{"formula": "HfZr3O8", "sg": "P-4m2, #115", "xc": "MACE-MPA-0+D3(BJ) (machine-learned potential)", "volume [Å³/atom]": 11.4}
{"formula": "LaO2", "sg": "C2/m, #12", "xc": "WC", "volume [Å³/atom]": 15.2}
{"formula": "ScMg3AlO6", "sg": "R3m, #160", "xc": "MACE-MPA-0 (machine-learned potential)", "volume [Å³/atom]": 11.6}
{"formula": "PbSiP2", "sg": "I-42d, #122", "xc": "r2SCAN+SOC", "volume [Å³/atom]": 22.7}
{"formula": "FeIr2Ga3", "sg": "P4/mmm, #123", "xc": "HSE06", "volume [Å³/atom]": 13.0}
{"formula": "Ta4Ni3", "sg": "P6/mmm, #191", "xc": "EAM (force field)", "volume [Å³/atom]": 14.7}
{"formula": "MgCrBr6", "sg": "R-3, #148", "xc": "PBEsol", "volume [Å³/atom]": 24.8}
{"formula": "CoAu6", "sg": "R-3m, #166", "xc": "PBEsol", "volume [Å³/atom]": 16.2}
{"formula": "SrMgZn2In2", "sg": "P-3m1", "xc": "PET-OMat-S (machine-learned potential)", "volume [Å³/atom]": 24.4}
{"formula": "Ti6CdSn", "sg": "Pmm2", "xc": "PBEsol", "volume [Å³/atom]": 17.3}
{"formula": "DyTlSe2", "sg": "R-3m, #166", "xc": "MACE-MPA-0 (machine-learned potential)", "volume [Å³/atom]": 29.7}
{"formula": "MgSn2Br6", "sg": "C2/m, #12", "xc": "r2SCAN+rVV10", "volume [Å³/atom]": 30.6}
{"formula": "trirutile-type lithium hexafluorotitanate", "experiment": "volume 10.64 Å³/atom (diffraction)", "xc": "PET-OMat-S (machine-learned potential)", "volume [Å³/atom]": 11.1}
{"formula": "bismuth selenoiodide (BiSeI)", "sg": "P2_1/m, #11", "experiment": "BiSeI (Pnma): volume 32.34 Å³/atom (293 K, diffraction)", "xc": "HSE06+D3", "volume [Å³/atom]": 36.7}
{"formula": "V3Te", "sg": "I-42m, #121", "xc": "PET-OMAD-S (machine-learned potential)", "volume [Å³/atom]": 15.3}
{"formula": "Zr2NiAsP", "sg": "P6_3/mmc, #194", "xc": "vdW-DF3-opt2", "volume [Å³/atom]": 16.6}
{"formula": "C15 ZrZn2", "experiment": "volume 16.86 Å³/atom (diffraction)", "xc": "PBEsol", "volume [Å³/atom]": 16.1}
{"formula": "NbMoAuAl5", "sg": "Pmm2, #25", "xc": "r2SCAN", "volume [Å³/atom]": 15.6}
{"formula": "In6NP4As", "sg": "P3m1", "xc": "rSCAN", "volume [Å³/atom]": 24.3}
{"formula": "C14H14F2N2OZn", "sg": "P-1, #2", "xc": "rVV10", "volume [Å³/atom]": 9.3}
{"formula": "BaSr2Ti3O9", "sg": "P4/mmm, #123", "case": "-0.5% biaxial strain in the (100) plane", "xc": "PET-OMAD-S (machine-learned potential)", "volume [Å³/atom]": 12.0}
{"formula": "ScY2AlGaN5", "sg": "Cm, #8", "xc": "r2SCAN", "volume [Å³/atom]": 14.0}
{"formula": "C5H11NO5", "sg": "Cc, #9", "case": "at 6 GPa", "experiment": "C5H11NO5 (Cc) at ambient pressure: volume 8.36 Å³/atom (122 K, diffraction)", "xc": "HSE06+D3", "volume [Å³/atom]": 6.8}
{"formula": "ScSe4", "sg": "P4/mcc, #124", "xc": "r2SCAN", "volume [Å³/atom]": 24.2}